First-principles data

Calculations on Al2 Cd2 Se5 in P-3m1, no. 164 with SevenNet-l3i5+D3(BJ) (machine-learned potential) (remark: without LO-TO splitting) yield a highest optical phonon frequency at Γ of 452 1/cm.

With PBEsol, we obtain for BaPt3Ge2 in P6/mmm a bulk modulus of 120 GPa.

Calculations on Ag1 Al2 Pd1 in P4/mmm, no. 123 with r2SCAN yield a volume per atom of 15.1 Å³ per atom.

With HSE03, we obtain for F6 Li1 Rb1 Zn1 in P312, no. 149 a volume per atom of 16.0 Å³ per atom.

With PBEsol, we obtain for Al2 B2 Ga1 N5 in Imm2, no. 44 a static k value of 10.3.

With r2SCAN, we obtain for ordered In0.8Al0.2As0.6Sb0.4 in R3m, no. 160 (+1.5% (0001) biaxial strain, out-of-plane dimension fixed) a calculated energy band gap of 0.00 eV.

Calculations on Ti4WZn3 in P4/mmm with PBEsol yield a bulk modulus of 138 GPa.

With SevenNet-l3i5 (machine-learned potential), we obtain for Br1 Te1 Tl3 in C2/m, no. 12 (biaxial ε∥ = -3%, (100) plane) a volume per atom of 38.5 Å³ per atom.

Calculations on Mg5ZnO6 in P4/mmm (+2% biaxial strain in the (001) plane) with HSE06+BSE yield an index of refraction n at a wavelength of 589 nm accounting for electron-hole attraction of 1.877.

Calculations on ilmenite ZnSnO3 with LDA yield a volume per atom of 11.2 Å³ per atom.

With LDA, we obtain for Al2 Co1 Fe1 in Fm-3m, no. 225 (pressurized to 15 GPa) a calculated energy band gap of 0.00 eV.

Calculations on As1 La2 Se1 in P4/mmm, no. 123 with PBEsol (remark: without LO-TO splitting) yield a highest optical phonon frequency at Γ of 181 1/cm.

With SevenNet-l3i5 (machine-learned potential), we obtain for Al2 Bi3 Ga3 Sb2 in C2, no. 5 (biaxial ε∥ = +2.4%, (001) plane) an E(ε) − E(0) of 6.067 meV per atom and a mean biaxial stress (tension positive) of 1.259 GPa.

Calculations on Cs1 F6 K1 Sb1 in P3m1, no. 156 (lattice parameters set to CsKBiF6 values) with PBEsol yield a wavenumber of the lowest-lying optical phonon at the Brillouin zone centre (negative if imaginary) of 12.42 1/cm.

Calculations on tetragonal Pt2Si (biaxial ε∥ = +1.2%, (100) plane) with BLYP (remark: without LO-TO splitting) yield a highest optical phonon frequency at Γ of 275 1/cm.

With PBEsol, we obtain for Ag2 Ca3 Cu1 in P4/mmm, no. 123 a DOS near EF (about ±0.2 eV) of 0.773 states/eV per atom, a GH of 18.39 GPa, a Young's modulus (Voigt–Reuss–Hill average) of 48.23 GPa, a C11 of 63.38 GPa, a C12 of 30.89 GPa and a C13 of 35.09 GPa.

With GFN1-xTB (tight binding), we obtain for Be3 Hg1 Te4 in P-43m, no. 215 a wavenumber of the lowest-lying optical phonon at the Brillouin zone centre (negative if imaginary) of 80.73 1/cm.

With DD-r²SCANH, we obtain for Ir1 Rb1 Se2 in R-3m, no. 166 a calculated energy band gap of 1.80 eV.

With PBEsol, we obtain for MgSe in P42/mnm (+1.12% shear strain between [001] and [110]) (remark: without LO-TO splitting) a highest optical phonon frequency at Γ of 310 1/cm.

Calculations on Au1 N1 Sr2 in R-3m, no. 166 with HSE06 yield a mass density of 6.525 g/cm³, a mean NN distance of 2.784 Å, a unit-cell edge length a of 3.878 Å, a cell parameter along the c axis of 22.64 Å and an average distance from the Sr site to its 3 nearest neighbors of 2.611 Å.

With LDA, we obtain for Al1 As6 B1 Ga2 Y2 in C2, no. 5 a volume per atom of 23.4 Å³ per atom.

When InMg (P4/mmm) is measured, the volume is 23.03 Å³/atom (diffraction). Calculations on L10 InMg with AM05 yield a volume per atom of 22.7 Å³ per atom.

Calculations on ordered Ga0.5Al0.5BN2 in Amm2, no. 38 (biaxial ε∥ = -2.25%, (001) plane) with HSE06 yield a calculated energy band gap of 4.19 eV.

Calculations on Ru1 Te1 Zr1 in F-43m, no. 216 with HSE12 yield a calculated min. direct gap of 1.960 eV.